How well do first-principles methods describe LaHg2 (P6/mmm)?

Melting point
- calculated, DFT (PBEsol): 1191 K
- experiment: 1316 K (thermal analysis)

Volume
- calculated, DFT (PBE): 27.07 Å³/atom
- calculated, DFT (LDA): 24.49 Å³/atom
- calculated, DFT (r2SCAN): 26.54 Å³/atom
- calculated, DFT (PBEsol): 25.26 Å³/atom
- calculated, PW91: 27.13 Å³/atom
- calculated, LAK: 29.13 Å³/atom
- calculated, rVV10: 27.28 Å³/atom
- calculated, revPBE+D3(BJ): 25.34 Å³/atom
- calculated, r2SCAN+D4: 26.13 Å³/atom
- calculated, r2SCAN+rVV10: 25.81 Å³/atom
- calculated, WC: 25.32 Å³/atom
- calculated, PET-OMAD-S (machine-learned potential): 25.12 Å³/atom
- calculated, rev-vdW-DF2: 25.97 Å³/atom
- calculated, CHGNet 0.3.0 (machine-learned potential): 27.31 Å³/atom
- experiment: 25.83 Å³/atom (diffraction)

Lattice constant c
- calculated, DFT (PBE): 3.616 Å
- calculated, DFT (r2SCAN): 3.674 Å
- calculated, DFT (PBEsol): 3.481 Å
- experiment: 3.637 Å (C32)

Lattice constant a
- calculated, DFT (PBEsol): 4.996 Å
- calculated, DFT (PBE): 5.085 Å
- calculated, DFT (r2SCAN): 5.016 Å
- experiment: 4.956 Å (C32)